compound  symmetry  case  method  theoretical energy gap [eV]  measured
ordered Hf0.5Ti0.5O2  Pmn2_1, orthorhombic  constrained to the HfZrO4 lattice  HSEsol  2.69  Hf0.5Ti0.5O2 (orthorhombic, Pbcn): optical gap = 3.42 eV (film, annealed, indirect allowed transition, XPS Hf:Ti 0.38:0.62, optical absorption)
VPb2Br6  C2/m  -  LDA  0.43  -
Rb2TiBr6  I4/m, tetragonal  -  evGW0@r2SCAN  4.20  -
RuB  P-6m2  -  GW (G0W0 from PBE)  0.00  -
Hf2ZrGa3Al6  Fmmm, orthorhombic  -0.8% (001) biaxial strain  PBEsol  0.00  -
MgZnSSe  Pmm2, orthorhombic  -  SCAN0  4.15  -
Nb3Mo3RuCu  Pmm2, orthorhombic  -  HSE06  0.00  -
stannite Cu2CdSnSe4  -  -1.2% (100) biaxial strain  TPSSh  0.32  unstrained Cu2CdSnSe4 (I-42m): band gap = 0.96 eV
CdHgZn2Se4  P3m1, trigonal  sheared by +4.5% between the [11-20] and [1-100] axes  HSE06  0.97  -
GaAlB2P4  Pm  -  PBE0  1.85  -
WC  Fm-3m  on the lattice of TiC  r²SCAN  0.00  unstrained WC (cubic, Fm-3m): band gap = 0 eV (a metal, no gap)
alpha-GeTe  R3m, rhombohedral  at p = 1 GPa  HSE06  0.69  GeTe (R3m) at ambient pressure: optical gap = 0.8 eV (crystalline, approximate absorption edge, probably Burstein-shifted above the true gap)
PdInSn  P63mc  -  LDA  0.00  -
VWAl  I4mm, tetragonal  -  HSE06  0.00  -
NaS  P-1, triclinic  -  r2SCAN0  3.74  -
POF  Pna2_1, orthorhombic  -  HSE06+D3(BJ)  4.89  -
CsRhTe2  R-3m  -  r²SCAN  0.84  -
AgIn2AsS2  I-4m2  at 1 GPa  HSE06  0.83  -
MgAg2SiSe4  I-4  on the lattice of MgAg2SiS4  HSE06  2.67  -
RhCu5  Cmmm  +3.6% shear strain between [100] and [001]  HSE12s  0.00  -
Na3TeF  Pm-3m, cubic  -1.6% (001) biaxial strain  HSE06  3.20  -
PtF4  Fdd2, orthorhombic  -  HSEsol+SOC  3.24  -
TaGa  P2_1/m, monoclinic  -  rMS-RPBEl  0.00  -
Mo2PtNi  Cmmm  -  HSE06  0.00  -
RbKCaH4  I4mm, tetragonal  -  HSE06  4.49  -
Cd4SSeTe2  P-42m, tetragonal  -  LMBJ  1.65  -
MnW5Si2  P-4m2, tetragonal  -  HSE06  0.00  -
ZnNiP  P4/nmm, tetragonal  -  optB86b-vdW  0.00  -
CaIr3B  Pm-3m, cubic  -  r2SCAN+rVV10  0.00  -
ilmenite-type LiNbO3  R-3, rhombohedral  +2% biaxial strain in (11-20), no Poisson relaxation  HSE06  5.55  unstrained LiNbO3 (R3c): optical gap = 3.79 eV
Al3PBi2  P3m1, trigonal  -  vdW-DF3-opt1  0.00  -
Bi2O2Se  I4/mmm, tetragonal  under uniaxial strain of +0.5% in the [001] direction  HSE06  1.18  -